Simulation summary

Crystal & Space group & Functional & Remark & Calculated band gap [eV] & observed \\
\hline
ordered Mg$_{0.8}$Zn$_{0.2}$Se & R3m & HSE06 & - & 3.01 & - \\
Mg3NF3 & Pm-3m & HSE06 & - & 5.41 & - \\
Na$_{16}$Pt$_7$TiH$_{16}$F$_{64}$ & C2/m & HSE06 & - & 4.77 & - \\
Li$_2$Sr$_2$Ni$_{15}$ & R$\bar{3}$m & r²SCAN & - & 0.00 & - \\
Cd2ZnSe3 & Imm2 & DD-RSH-CAM with spin-orbit coupling & - & 2.11 & Cd2ZnSe3 (alloy, P63mc): band gap = 1.99 eV (295 K, photoluminescence) \\
Bi$_{14}$Te$_{13}$S$_8$ & R3 & HSE06+D3 & - & 0.52 & - \\
CuAu-ordered In$_{0.5}$Ga$_{0.5}$P & P$\bar{4}$m2 & HSE06 & - & 1.75 & In0.5Ga0.5P (phase not stated): band gap = 1.83 eV (p-type layer in tandem cell) \\
Er$_2$CI$_2$ & P$\bar{3}$m1 & HSE06 & 4f levels left out & 1.14 & - \\